Simulation summary

tetragonal Ba$_{3}$Si$_{4}$ (P4$_{2}$/mnm), (110) biaxial strain, ε = +1.5% by GGA-PBEsol => strain normal to the (110) plane -1.173 %
cubic PZO, pressure: 2 GPa by GGA-PBEsol => lowest optical phonon at the zone centre (negative if imaginary) -134.5 cm⁻¹
orthorhombic Li$_{2}$InFeSe$_{4}$ (F222) by GGA-PBE => volume 20.9 Å³ per atom
ordered InSe$_{0.5}$S$_{0.5}$, isolated sheet by PET-MAD-S 1.6 (machine-learned potential) => lowest optical phonon at the zone centre (negative if imaginary) 37.00 cm⁻¹
rhombohedral TaCo$_{3}$ (R-3m) by EAM (force field) => volume 12.3 Å³ per atom [expt.: volume 12.21 Å³/atom (diffraction)]
cubic CsAu (cesium auride) (Pm-3m) by GGA-PBEsol => theoretical band gap 0.78 eV [expt.: band gap 2.5 eV]
tetragonal ordered InAs$_{0.5}$P$_{0.5}$ (P-4m2), -1% [001] uniaxial strain by GGA-PBE => lowest optical phonon at the zone centre (negative if imaginary) 56.79 cm⁻¹
TiTaNbC3 (P-3m1), P-3m1 order with 33% unlike pairs by WC => density of states within about 0.4 eV of the Fermi level 0.315 states/eV per atom
tetragonal ordered MgS$_{0.4}$Se$_{0.6}$ (I-4m2) by r2SCAN meta-GGA (remark: doubtful) => hole mass (harmonic mean over directions) 0.669 m_e
BaAl2TiO6 (R32), at 4.5 GPa by GGA-PBE => mean electron effective mass 1.06 electron masses
tetragonal YTaO$_{4}$ (yttrium tantalate) (P-4m2) by DFT-LDA (remark: doubtful) => hole mass (harmonic mean over directions) 1.458 m_e
RbBSe3 (P21/c), +0.8% biaxial strain in the (100) plane by r2SCAN meta-GGA => volume 28.0 Å³ per atom [expt.: unstrained RbBSe3 (P21/c): volume 26.77 Å³/atom (diffraction)]
InAlSb2 (P3m1) by GGA-PBE => bulk modulus 42 GPa
fcc Fe (Fm-3m) by AM05 (remark: not the ground state) => density of states within about 0.2 eV of the Fermi level 1.620 states/eV per atom, mean Fermi velocity 3.774 10⁵ m/s, largest spin moment on one atom 0.000 μB [expt.: ordered moment 0.7 μB (γ, for Fe, neutron diffraction)]
rock-salt erbium monosulfide by WC (remark: not the ground state) => density of states within about 0.2 eV of the Fermi level 7.504 states/eV per atom, mean Fermi velocity 0.313 10⁵ m/s, spin polarisation near the Fermi level -97.54 %, largest spin moment on one atom 2.304 μB
trigonal ordered In$_{0.75}$Ga$_{0.25}$Te$_{0.25}$Se$_{0.75}$ (P3m1), pressure: 2 GPa by PBE+D3(BJ) => change in volume -6.019 %
β′-AgZn by GGA-PBEsol => elastic constant C44 66.51 GPa, Poisson's ratio (Hill average) 0.392 [expt.: C44 54.8 GPa (ultrasonic pulse-echo data of Matsuo 1980)]
Ta5W5N12 (P321) by r2SCAN+rVV10 (remark: doubtful: it includes the strain energy of another functional's geometry) => formation energy -0.84 eV per atom
AgAl5S8 (F-43m), at 12 GPa by HSE06 hybrid DFT => theoretical smallest direct gap 2.614 eV
rhombohedral ordered Sc$_{0.5}$Al$_{0.5}$N (R3m), (10-10) biaxial strain, ε = +1.5% by GGA-PBEsol => mean electron effective mass 1.80 electron masses
tetragonal MgLu$_{2}$TiO$_{6}$ (P4/mmm) by SevenNet-l3i5 (machine-learned potential) => volume 11.3 Å³ per atom
tetragonal Ca$_{2}$HfMnBi$_{4}$ (P-4m2) by GGA-PBEsol => density of states within about 0.2 eV of the Fermi level 0.512 states/eV per atom, spin polarisation near the Fermi level -57.34 %, largest spin moment on one atom 3.385 μB
Sr2ZrTiO6 (P4/mmm) by r2SCAN meta-GGA => theoretical band gap 2.19 eV
rhombohedral ordered Cd$_{0.5}$Zn$_{0.5}$MnTe$_{2}$ (R3m), +0.8% [11-20] uniaxial strain by GGA-PBE => mean transverse strain -0.268 %
tetragonal CSi$_{3}$ (P-4m2) by Tersoff (force field) => lowest optical phonon at the zone centre (negative if imaginary) 332.4 cm⁻¹
orthorhombic NaGe$_{2}$N$_{3}$ (Cmc2$_{1}$) by GGA-PBE (remark: without LO-TO splitting) => highest zone-center phonon frequency 866 cm⁻¹
orthorhombic ordered TiVSi$_{1.5}$Ge$_{0.5}$ (Pmm2) by GGA-PBEsol => lattice constant a 3.463 Å, lattice constant b 4.276 Å, lattice constant c 7.410 Å, density 5.364 g/cm³, mean distance to the nearest neighbour 2.499 Å, shortest distance from Ti to its first shell of neighbours 2.536 Å
monoclinic ScInSi$_{2}$O$_{7}$ (C2), [010], [001] shear strain component = +0.75% by GGA-PBE => theoretical smallest direct gap 3.655 eV
monoclinic Ta$_{3}$CN$_{2}$ (Cm) by DFT-LDA (remark: doubtful: it includes the strain energy of another functional's geometry) => energy relative to the Amm2 order 0.175 meV/atom
tetragonal ordered CdTe$_{0.5}$Se$_{0.5}$ (P-4m2), (001) biaxial strain, ε = -3% by mBJ => theoretical band gap 1.51 eV
In2Ag3Bi2 (C2/m) by DFT-LDA => volume 22.7 Å³ per atom
monoclinic ZrGeSi$_{4}$N$_{8}$ (Pm) by GGA-PBE => static dielectric constant 10.1